Q: What does PBE+U give for Li11Gd2Pb5 (P-3m1, no. 164)?
A: The lattice parameter a is 4.989 angstrom and the unit-cell edge length c is 18.41 angstrom.

Task: estimate the PBE result for cubic WO3 (-2.4% strain applied along the [111] axis).
Answer: lattice parameter a 3.820 angstrom, theoretical density 6.912 g/cc, average distance from each atom to its closest neighbor 1.910 angstrom, shortest W–neighbor distance in the first coordination shell 1.910 angstrom, maximum first-shell bond length around tungsten 1.910 angstrom and average lateral strain 0.885 %
In experiments on unstrained WO3 (P21/c), the density is 7.27 g/cm³ (X-ray density). In experiments on unstrained WO3 (Pm-3m), a = 3.772 Å (powder).